Calculated properties

PBE+D3(BJ) predicts that cinnabar-type mercury(II) selenide (remark: without LO-TO splitting) has a highest-frequency Γ mode without LO–TO splitting of 209 cm-1. When HgSe (F-43m) is measured, the highest zone-centre phonon is 133 cm⁻¹ (90 K, Raman scattering).

DFT (PBE) predicts that LiCa4GaAs4 (Cm) (+0.8% uniaxial strain parallel to [001]) (remark: without LO-TO splitting) has a highest-frequency Γ mode without LO–TO splitting of 459 cm-1.

MACE-MPA-0+D3(BJ) (machine-learned potential) gives KLaHf2O6 (P4/mmm) (remark: without LO-TO splitting) a highest-frequency Γ mode without LO–TO splitting of 787 cm-1.

PET-MAD-S 1.6 (machine-learned potential) gives ScGa2B3N6 (Cm) (remark: without LO-TO splitting) a highest-frequency Γ mode without LO–TO splitting of 1067 cm-1.

PET-OMAD-S+D3(BJ) (machine-learned potential) gives InGaS2 (P-6m2) (remark: without LO-TO splitting) a highest-frequency Γ mode without LO–TO splitting of 338 cm-1.

DFT (PBEsol) predicts that EuGe2-type CaSi2 (P-3m1) (-2.25% biaxial strain in the (11-20) plane, other dimensions held) (remark: without LO-TO splitting) has a highest-frequency Γ mode without LO–TO splitting of 464 cm-1. Measurements on unstrained CaSi2 (layered Zintl phase, R-3m) find a highest zone-centre phonon of 415 cm⁻¹ (powder, Raman spectroscopy).

DFT (PBEsol) gives otavite (CdCO3) (R-3c) (remark: without LO-TO splitting) a highest-frequency Γ mode without LO–TO splitting of 1389 cm-1. When it is measured, the highest zone-centre phonon is 1393 cm⁻¹ (powder, Raman at ambient conditions).

DFT (PBEsol) predicts that CsKPdF6 (F-43m) (remark: without LO-TO splitting) has a highest-frequency Γ mode without LO–TO splitting of 577 cm-1.

MACE-MPA-0 (machine-learned potential) predicts that yttrium orthotantalate (I-4m2) (remark: without LO-TO splitting) has a highest-frequency Γ mode without LO–TO splitting of 671 cm-1. Experiment gives YTaO4 (M fergusonite (monoclinic)) a highest zone-centre phonon of 825 cm⁻¹ (Raman-active modes only, Raman spectroscopy).

PET-OMat-S (machine-learned potential) predicts that NaCd4P3 (R-3m) (remark: without LO-TO splitting) has a highest-frequency Γ mode without LO–TO splitting of 259 cm-1.

MACE-MPA-0 (machine-learned potential) gives BaSr2Hf3O9 (P-3m1) (remark: without LO-TO splitting) a highest-frequency Γ mode without LO–TO splitting of 790 cm-1.

DFT-LDA predicts that wurtzite InSb (P63mc) (+3% biaxial strain in the (11-20) plane, other dimensions held) (remark: without LO-TO splitting) has a highest-frequency Γ mode without LO–TO splitting of 170 cm-1. In experiments on unstrained InSb (F-43m), the highest zone-centre phonon is 179.5 cm⁻¹ (300 K, THz-TDS and far-FTIR reflectivity).

DFT-LDA predicts that LiIn (Fd-3m) (remark: without LO-TO splitting) has a highest-frequency Γ mode without LO–TO splitting of 300 cm-1.

GFN1-xTB (tight binding) predicts that Al5P2As3 (Imm2) (remark: without LO-TO splitting) has a highest-frequency Γ mode without LO–TO splitting of 413 cm-1.

PBE+D3(BJ) gives GaBNAs (P-6m2) (remark: without LO-TO splitting) a highest-frequency Γ mode without LO–TO splitting of 915 cm-1.

PET-OMat-S (machine-learned potential) predicts that Pt2Pd4Ge2Si (Pm) (remark: without LO-TO splitting) has a highest-frequency Γ mode without LO–TO splitting of 323 cm-1.

PET-MAD-S 1.6+D3(BJ) (machine-learned potential) gives BiSbS3 (R3m) (remark: without LO-TO splitting) a highest-frequency Γ mode without LO–TO splitting of 284 cm-1.

PET-OMAD-S (machine-learned potential) gives KLaTi2O6 (Amm2) (remark: without LO-TO splitting) a highest-frequency Γ mode without LO–TO splitting of 712 cm-1.

DFT (r2SCAN) gives BaCdBiF (P4/nmm) (-1% uniaxial strain parallel to [001]) (remark: without LO-TO splitting) a highest-frequency Γ mode without LO–TO splitting of 214 cm-1.

DFT (PBE) predicts that GaNbO4 (Cmmm) (remark: without LO-TO splitting) has a highest-frequency Γ mode without LO–TO splitting of 775 cm-1.

DFT (PBEsol) predicts that a two-dimensional crystal of Sb2SeTe2 (biaxial strain ε∥ = +2.25%) (remark: without LO-TO splitting) has a highest-frequency Γ mode without LO–TO splitting of 176 cm-1.

r2SCAN+D3(BJ)-ATM gives rock-salt sodium fluoride (Fm-3m) (remark: without LO-TO splitting) a highest-frequency Γ mode without LO–TO splitting of 270 cm-1. In experiments on it, the highest zone-centre phonon is 250.5 cm⁻¹.

PET-OMAD-S (machine-learned potential) gives BiNbO4 (Cmmm) (remark: without LO-TO splitting) a highest-frequency Γ mode without LO–TO splitting of 724 cm-1. Measurements on BiNbO4 (Pnna) find a highest zone-centre phonon of 894 cm⁻¹ (powder, Raman scattering at room temperature).

DFT (PBE) predicts that anti-NiAs-type niobium(III) nitride (+1% uniaxial strain parallel to [0001]) (remark: without LO-TO splitting) has a highest-frequency Γ mode without LO–TO splitting of 626 cm-1.

PET-OMat-S (machine-learned potential) predicts that AuAg2Pd3 (Amm2) (remark: without LO-TO splitting) has a highest-frequency Γ mode without LO–TO splitting of 183 cm-1.

DFT (PBE) predicts that titanium(III) nitride (constrained to the ZrN lattice) (remark: without LO-TO splitting) has a highest-frequency Γ mode without LO–TO splitting of 242 cm-1.

PET-OMat-S (machine-learned potential) gives hcp copper (remark: without LO-TO splitting) a highest-frequency Γ mode without LO–TO splitting of 245 cm-1.

PET-OMAD-S (machine-learned potential) predicts that YAlN2 (R-3m) (remark: without LO-TO splitting) has a highest-frequency Γ mode without LO–TO splitting of 640 cm-1.

GFN1-xTB (tight binding) gives GeSi3 (P-6m2) (biaxially strained by +0.75% in the (11-20) plane) (remark: without LO-TO splitting) a highest-frequency Γ mode without LO–TO splitting of 436 cm-1. In experiments on Si0.75Ge0.25 (diamond-type random alloy, Fd-3m), the highest zone-centre phonon is 502 cm⁻¹ (film, 300 K, Raman scattering).

PET-OMat-S (machine-learned potential) predicts that Na2CuCl3 (P-3m1) (remark: without LO-TO splitting) has a highest-frequency Γ mode without LO–TO splitting of 241 cm-1.

rigid-ion Morse (force field) predicts that Sr2TiSnO6 (I4/m) (-1.6% uniaxial strain parallel to [100]) (remark: doubtful: this method may have relaxed the cell to another structure than the given one; without LO-TO splitting) has a highest-frequency Γ mode without LO–TO splitting of 881 cm-1.

GFN1-xTB (tight binding) gives Nb2S3Se (P3m1) (remark: without LO-TO splitting) a highest-frequency Γ mode without LO–TO splitting of 342 cm-1.